Calculated properties

r²SCAN+rVV10 run on rhombohedral PbGa2At6 [#146] finished: average volume per atom = 42.9 Å^3/atom
DFT-HSE06 run on monoclinic NiY6Se5 [#12] finished: theoretical Eg = 0.00 eV
r²SCAN+U run on orthorhombic MnMg2BiO6 [#63] finished: asymptotic Curie temperature = 3.2 K
r²SCAN+rVV10 run on Na3AlSe3 [P21/c] finished: average volume per atom = 24.7 Å^3/atom [experimental value: volume = 25.46 Å³/atom (diffraction)]